Calculated properties

Q: What does LDA give for Pb5GeSe6 in C2/m (remark: doubtful: the gap is so narrow that the bands may be inverted)?
A: The hole effective mass (harmonic mean over directions) is 0.108 m_0.

Q: What does SevenNet-0 (machine-learned potential) give for cubic MgRuCuSi in F-43m (remark: without LO-TO splitting)?
A: The ω_max(Γ) is 312 cm-1.

Task: estimate the HSE06 result for YAu in P63/mmc.
Answer: minimum optical phonon frequency ω_min at the Γ point (imaginary modes negative) 70.83 cm-1

Task: estimate the mBEEF result for LaSe2 in Pma2.
Answer: mean atomic volume 26.3 Å^3/atom

Q: What does HISS+SOC give for Ba2P in Fm-3m?
A: The mean atomic volume is 37.4 Å^3/atom.

Task: estimate the HSE03 result for ScTaO4 in C2/c (on the lattice of YTaO4).
Answer: calculated smallest direct gap 5.101 eV

Task: estimate the HSE06 result for hexagonal RbCuSe in P-6m2 (keeping the KCuSe lattice).
Answer: calculated smallest direct gap 1.589 eV

Task: estimate the r2SCAN result for trigonal ordered In0.625Al0.375P0.625As0.375 in P3m1.
Answer: formation energy -0.46 eV per atom

Task: estimate the r2SCAN result for trigonal SrGdZn2Ga2 in P-3m1.
Answer: N(E) within ~0.2 eV of EF 0.357 states/eV per atom, spin polarization near the Fermi level -0.61 %, VRH shear modulus G 40.01 GPa, Young's modulus (Voigt–Reuss–Hill average) 96.86 GPa, C11 141.6 GPa and C12 20.65 GPa

Task: estimate the HSE12 result for rhombohedral K3ScCl6 in R-3 (uniaxial strain ε = +2.4% along [0001]).
Answer: calculated smallest direct gap 6.399 eV, strain energy Es 1.004 meV/atom and axial stress under uniaxial loading (tensile positive) 0.437 GPa

Task: estimate the optB86b-vdW result for tetragonal Pb2C in I-4m2.
Answer: mean atomic volume 25.0 Å^3/atom

As measured, CuBS2 (I-42d) has an optical gap of 3.61 eV (at an unstated temperature, by diffuse reflectance, on a powder).
Task: estimate the mTASK result for CuBS2 in I-42d.
Answer: calculated electronic band gap 2.48 eV

Task: estimate the rVV10 result for 2H-NbS2 in P63/mmc (+3% uniaxial strain along [11-20], other dimensions held).
Answer: N(E) within ~0.2 eV of EF 1.013 states/eV per atom, strain energy Es 9.014 meV/atom and axial stress under uniaxial loading (tensile positive) 4.623 GPa

Q: What does PBEsol give for BaCaBiF in P4/nmm (remark: doubtful)?
A: The ε∞ (isotropic average) is 7.424 and the directionally averaged long-wavelength refractive index is 2.725.

Q: What does PET-OMat-S (machine-learned potential) give for tetragonal BaAuAgGe2 in I-4m2?
A: The mean atomic volume is 23.6 Å^3/atom.

Q: What does DD-RSH-CAM give for RuAsSe in P21/c?
A: The calculated electronic band gap is 1.15 eV.

Q: What does r2SCAN give for monoclinic MgCdV2O7 in C2?
A: The bulk modulus B0 is 99 GPa.

Q: What does MACE-MPA-0 (machine-learned potential) give for Co9Ni2Ir in P-62m?
A: The VRH shear modulus G is 97.08 GPa, the Young's modulus (Voigt–Reuss–Hill average) is 253.2 GPa, the highest zone-center phonon frequency of the computed cell is 253.7 cm-1, the enthalpy of mixing ΔH_mix from the P-6m2 end members Co3Ni and Co3Ir is -16.56 meV/atom, the νH is 0.304 and the polycrystalline P-wave velocity is 5.778 km/s.

Task: estimate the HSE12s result for tetragonal ZrAuGe2 in P4/nmm (keeping the ZrCuGe2 lattice).
Answer: calculated electronic band gap 0.00 eV

Q: What does HSE06 give for monoclinic Al2S2Se in Cc?
A: The formation energy is -1.12 eV per atom.

Q: What does vdW-DF-cx give for hexagonal Pt5In in P-62m?
A: The mean atomic volume is 15.9 Å^3/atom.

Task: estimate the r²SCAN+D3(BJ) result for triclinic Ag2GaBSeS3 in P1.
Answer: enthalpy of mixing ΔH_mix from the I-4 end members Ag2GaBS4 and Ag2GaBSe4 0.360 meV/atom

Q: What does HSE06 give for rhombohedral ordered In0.25Al0.75As0.5Sb0.5 in R3m (external pressure of 3 GPa)?
A: The calculated electronic band gap is 1.28 eV.

Q: What does PET-OMAD-S (machine-learned potential) give for rhombohedral ZnIn4N4S in R3m ((0001)-plane biaxial strain: -2%) (remark: without LO-TO splitting)?
A: The ω_max(Γ) is 597 cm-1.